With r2SCAN, we obtain for BeCdGe2As4 in I-4 (-2% uniaxial strain along [001]) a volume of 22.3 Å³/atom.

With r2SCAN+D4, we obtain for BeZnCd2Se4 in P-42m a volume of 23.7 Å³/atom.

With PBEsol, we obtain for Al$_3$Sc in R$\bar{3}$m a volume of 16.9 Å³/atom.

Calculations on ordered CdS$_{0.4}$Se$_{0.4}$Te$_{0.2}$ in R3m with PET-MAD-S 1.6 (machine-learned potential) yield a volume of 28.5 Å³/atom.

Calculations on Ga$_2$PdPtTi$_2$ in P$\bar{6}$m2 (pressure: 16 GPa) with PET-MAD-S 1.6 (machine-learned potential) yield a volume of 13.8 Å³/atom.

Calculations on ordered Mg$_2$Ta$_{0.5}$Nb$_{0.5}$N$_3$ in C2 with HSE06 yield a volume of 10.3 Å³/atom.

With PET-OMAD-S (machine-learned potential), we obtain for Li$_3$PSe$_4$ in P$\bar{4}$3m a volume of 30.0 Å³/atom.

Calculations on AgAu$_3$ in Pmm2 with PET-MAD-S 1.6 (machine-learned potential) yield a volume of 17.8 Å³/atom.

With B3LYP, we obtain for Cd$_2$MgS$_6$Zn$_3$ in P3m1 a volume of 23.1 Å³/atom.

Calculations on Al$_3$As$_6$Ga$_2$In in P3m1 (+1.5% biaxial strain parallel to (0001)) with PBEsol+D3(BJ) yield a volume of 23.5 Å³/atom.

Calculations on GaPO4 in I-4 (+1.5% uniaxial strain along [110]) with PBEsol yield a volume of 15.1 Å³/atom. When unstrained GaPO4 (P3121) is measured, the volume is 12.74 Å³/atom (293 K, diffraction).

Calculations on Al$_3$PdZr$_2$ in R$\bar{3}$m with r2SCAN yield a volume of 17.3 Å³/atom.

Calculations on CaO2 in Cmcm (+1.5% biaxial strain in the (001) plane) with HSE06 yield a volume of 14.6 Å³/atom.

Calculations on IrMo$_3$ in P2/m with r2SCAN yield a volume of 15.3 Å³/atom.

With PBEsol, we obtain for As$_2$Ga$_5$N$_3$ in R3m (-1% biaxial strain parallel to (10$\bar{1}$0)) a volume of 15.2 Å³/atom.

With WC, we obtain for AuCu$_4$Hf in F$\bar{4}$3m a volume of 13.3 Å³/atom.

With SCAN+rVV10, we obtain for Al$_2$Ti$_5$ in C2/m (pressure: 12 GPa) a volume of 15.1 Å³/atom.

Calculations on NaSr2AcTe4 in P2/m with MACE-MPA-0 (machine-learned potential) yield a volume of 37.6 Å³/atom.

Calculations on MoPt2Ag in P4/mmm with LDA yield a volume of 15.0 Å³/atom.

With PBEsol, we obtain for Au$_5$PZr in P4/mmm a volume of 18.1 Å³/atom.

With r2SCAN+SOC, we obtain for CCdN$_2$ in R$\bar{3}$m a volume of 8.8 Å³/atom.

Calculations on AsP in P$\bar{3}$m1 (pressure: 2 GPa) with HSE06+D3(BJ) yield a volume of 18.7 Å³/atom.

Calculations on C$_3$GaNSi$_3$ in Pm with PBEsol yield a volume of 10.5 Å³/atom.

With PET-OMAD-S (machine-learned potential), we obtain for alpha-SnS in Pnma (at 4 GPa) a volume of 21.4 Å³/atom. Experiment gives SnS (Pnma) at ambient pressure a volume of 24.54 Å³/atom (diffraction).